wurtzite ZnTe [P63mc]
functional: HSE03
calculated minimum vertical band gap: 2.106 eV
measured: ZnTe (P63mc): band gap = 2.3 eV (nanostructure, micro-photoluminescence of single nanowires at room temperature)

monoclinic WMoS3Se [Cm], -0.75% isotropic strain within the (100) plane
functional: HSE06@PBE
calculated minimum vertical band gap: 1.940 eV

rhombohedral Pb3CdSSe3 [R3m], -1% isotropic strain within the (0001) plane
functional: PBEsol
lattice constant a: 4.160 Å
lattice parameter c: 41.45 Å
calculated density: 8.042 g cm⁻³
mean distance to the closest neighbouring atom: 2.921 Å
shortest Cd–neighbor distance in the first coordination shell: 2.838 Å
longest Cd–X distance (X = first-shell neighbor): 2.839 Å

cubic Ca3GeO [Pm-3m], with the lattice vectors of Ca3PbO
functional: MACE-MPA-0 (machine-learned potential)
remark: without LO-TO splitting
ω_max(Γ): 270 cm-1